Simulation summary

Within PBEsol, the Cs2GeF6(110) surface (No. 225) (t_film = 6.5 Å) is found to have a calculated band gap of 6.20 eV.

Within PBE, a free-standing 2D crystal of alpha-GeS (3 monolayers) is found to have a calculated smallest direct gap of 1.518 eV. Experimentally, bulk GeS (Pnma) has a smallest direct gap of 1.6 eV (single crystal, room-temperature absorption).

the NbMoAs4(100) surface (No. 12) (t_film = 8.4 Å) was studied in r2SCAN+rVV10, where its work function equals 4.92 eV.

Within PBEsol, neutral Al_Sb (site 6 of 6) in InAlSb2 (No. 156) (36-atom supercell) is found to have a mean outward shift of the defect site's first shell of neighbours of -0.130 Å and a largest shift of a host atom of 0.233 Å.

PNbS4 (I-4) was studied in PBEsol, where its lattice constant a equals 5.588 Å, its lattice constant c equals 9.458 Å, its density equals 2.835 g/cm³, its mean distance to the nearest neighbour equals 2.165 Å and its shortest distance between two atoms equals 2.135 Å.

Within SevenNet-0 (machine-learned potential), NaLi3Ta4O12 (No. 155) is found to have a bulk modulus of 128 GPa.

MnNiF4 (No. 65) was studied in PBEsol, where its largest spin moment on one atom equals 4.335 μB.

Within PET-OMat-S (machine-learned potential), CoPt2Ni (No. 47) is found to have a lowest optical phonon at the zone centre (negative if imaginary) of 80.99 cm⁻¹.

Within PET-OMat-S (machine-learned potential), ScNbRu2Si2 (No. 31) is found to have a volume of 15.5 Å³ per atom.

Ge substituting for P in Ga2NP (R3m) (1 in 7) was studied in PBEsol, where its lattice constant a equals 3.494 Å, its lattice constant c equals 17.74 Å, its mean distance from the doped site to its 4 nearest neighbours equals 2.334 Å and its change in volume per atom equals 0.579 %.

the AlH3(010) surface (No. 58) (t_film = 11.0 Å) was studied in PBE, where its electron affinity equals 3.36 eV.

Within PBEsol, Li2CuAuO2 (No. 69) is found to have a formation energy of -1.13 eV per atom.

Li2RhPtGa4 (R-3m) was studied in PET-MAD-S 1.6 (machine-learned potential) (remark: without LO-TO splitting), where its highest zone-center phonon equals 370 cm⁻¹.

La3LuO6 (No. 8) was studied in SevenNet-l3i5 (machine-learned potential), where its lowest optical phonon at the zone centre (negative if imaginary) equals 64.54 cm⁻¹.

Within r²SCAN, WMoIrCoCu4 (No. 38) is found to have a density of 12.61 g/cm³, a mean distance to the nearest neighbour of 2.486 Å, a lattice constant a of 4.266 Å, a lattice constant b of 5.212 Å, a lattice constant c of 9.300 Å and a mean distance from Co to its 12 nearest neighbours of 2.631 Å.

Ga2AlAsSb2 (Cm) was studied in MACE-MPA-0 (machine-learned potential), where its shear modulus (Hill average) equals 27.64 GPa, its Young's modulus (Hill average) equals 70.71 GPa, its Poisson's ratio (Hill average) equals 0.279, its Vickers hardness (empirical estimate) equals 4.174 GPa, its longitudinal speed of sound in a polycrystal equals 4.318 km/s and its transverse speed of sound in a polycrystal equals 2.390 km/s.